Calculated properties

| formula | space group | method | computed E_g [eV] | measured |
|---|---|---|---|---|
| HgSO4 | No. 31 | B3LYP | 3.31 | band gap 4.13 eV (298 K, UV-Vis-NIR transmittance) |